DFT-r2SCAN gives Cu3 Sb1 Se4 in I4̄2m an atomic volume of 23 Å^3/atom. Experimentally, Cu3 Sb1 Se4 (I-42m) has a volume of 22.59 Å³/atom (diffraction).
Boltzmann equation in r²SCAN predicts that GaSiO3 in P-31m has a ratio of maximum to minimum directional lattice thermal conductivity at 300 K from the Boltzmann transport equation with the r2SCAN functional of 1.66, a lattice thermal conductivity along the least conductive direction at 300 K (BTE, r2SCAN) of 30.01 W/m-K, a mode-averaged phonon linewidth normalized by frequency at 300 K with the r2SCAN meta-GGA of 0.7 % and a κ_l,avg (300 K, phonon BTE, r2SCAN) of 43.14 W/m-K.
DFT-r2SCAN predicts that Al4 Ru2 Th3 in P6̄2m has a formation energy per atom of -0.5 eV per atom.
DFT-r2SCAN predicts that Cu1 Na1 Ni1 O4 Sn1 in P2/m has a maximum local magnetic moment of 1.63 μ_B, a magnetization of 0.00 T and a magnetic energy difference ΔE = E_other − E_FM (lowest-energy other order) of -6 meV per magnetic atom.